crystal & space group & system & experimental value & theory & remark & result \\
\hline
cesium aluminate (CsAlO$_{2}$) & Fd$\bar{3}$m & - & volume 16.60 Å³/atom (diffraction) & MACE-MPA-0 (machine-learned potential) & - & volume 17.3 Å³/atom \\
GeSi$_{2}$ & C2/m & (110) slab, 11.1 Å layer with hydrogen surface passivation & - & PBE0@PBE & - & theoretical smallest direct gap 2.813 eV \\
lithium aluminide (LiAl) & R$\bar{3}$m & neutral antisite lithium on the aluminum sublattice, biaxially strained by +2% in the (111) plane, supercell of 32 atoms, lithium-rich & - & GGA-PBE & doubtful: it includes the strain energy of another functional's geometry & defect formation energy -0.48 eV \\
Ti$_{4}$CN$_{3}$ & C2/m & - & - & SevenNet-0 (machine-learned potential) & - & shear modulus (Hill average) 153.8 GPa; Young's modulus (Hill average) 389.8 GPa; Poisson's ratio (Hill average) 0.268; longitudinal speed of sound in a polycrystal 9.617 km/s; transverse speed of sound in a polycrystal 5.417 km/s; elastic Debye temperature 840.6 K \\
TiW & P2$_{1}$/m & neutral titanium vacancy, 32-atom supercell, Ti-rich conditions & - & r²SCAN & - & defect formation energy 3.09 eV \\
WMoN$_{2}$ & P$\bar{6}$m2 & (11$\bar{2}$0) slab, 7.1 Å thick layer & - & GGA-PBEsol & - & mean distance to the nearest neighbour 2.102 Å; distance between the film's outermost nuclei 5.559 Å; shortest distance between two atoms 2.052 Å \\
wurtzite zinc sulfide & - & (11$\bar{2}$0) slab, 3.8 Å thick layer & - & GGA-PBE & doubtful: it includes the strain energy of another functional's geometry & surface energy 0.40 J/m2 \\
Mg$_{3}$NiF$_{8}$ & P2/m & - & - & HSE & - & theoretical gap between filled and empty levels 6.411 eV; largest spin moment on one atom 1.796 μB \\
iron(III) iodide (FeI$_{3}$) & P$\bar{3}$1m & neutral iron vacancy, 24-site supercell & - & rev-vdW-DF2 & - & density of states within about 0.4 eV of the Fermi level 1.106 states/eV per atom; spin polarisation near the Fermi level -26.70 %; net spin moment of the cell 11.17 μB; largest spin moment on one atom 2.824 μB \\
Mn2InB2 & Cmmm & (100) surface, 8.6 Å film & - & rev-vdW-DF2 & doubtful: it includes the strain energy of another functional's geometry & surface energy 2.68 J/m2 \\
BaGe3 & P63/mmc & (10-11) surface, 11.5 Å film & - & GGA-PBE & - & density of states within about 0.2 eV of the Fermi level 0.240 states/eV per atom \\
delafossite PdCoO$_{2}$ & - & - & - & MACE-MPA-0 (machine-learned potential) & - & volume 11.0 Å³/atom \\